With r2SCAN, we obtain for V4CN3 (No. 221) a calculated band gap of 0.00 eV. Calculations on MnCo2Pt (No. 25) with PBEsol yield a calculated band gap of 0.00 eV. Calculations on ordered In0.5Ga0.5P0.5As0.5 (No. 160) (under biaxial strain of -1.5% in the (0001) plane) with MS2 yield a calculated band gap of 0.42 eV. With HSE06, we obtain for Ba2ZnTeO6 (No. 225) a calculated band gap of 2.00 eV. Experimentally, Ba2ZnTeO6 (12-layer polytype, R-3m) has a band gap of 3.52 eV (powder, UV-visible absorption). Calculations on ordered Ge0.5Si0.5C (No. 160) with MS2 yield a calculated band gap of 0.57 eV. Calculations on Hf2ZrCN2 (No. 164) (uniaxial [0001] strain of +2%) with PBE yield a calculated band gap of 0.00 eV. With HSE03, we obtain for ScAlO3 (No. 161) a calculated band gap of 6.39 eV. With GW (G₀W₀@PBEsol), we obtain for SnHfO3 (No. 148) (under biaxial strain of +3% in the (0001) plane) a calculated band gap of 3.68 eV. Calculations on a 2D form of SrSn3O4 with HSE06 yield a calculated band gap of 2.28 eV. Calculations on Sc3InYN5 (No. 107) with PBE yield a calculated band gap of 0.18 eV. With HSE06@PBE, we obtain for a 2D form of HgSbSeS2 a calculated band gap of 1.87 eV. Calculations on ordered PbSn0.5Ge0.5F4 (No. 99) with PBE0@PBE yield a calculated band gap of 5.25 eV.